Computed values

Formula & Space group & measured & Theory & Cell volume per atom [Å³ per atom] \\
\hline
CaIn$_{2}$As$_{2}$ & P6$_{3}$/mmc, #194 & - & r2SCAN+rVV10 & 26.4 \\
TlMnSeF$_{2}$ & P4/mmm, #123 & - & r2SCAN meta-GGA & 18.5 \\
Sr2MnO4 & I4/mmm & volume = 12.80 Å³/atom (diffraction) & r2SCAN+U & 12.8 \\
UNTe & P4/nmm, #129 & volume = 19.60 Å³/atom (diffraction) & r2SCAN meta-GGA & 21.9 \\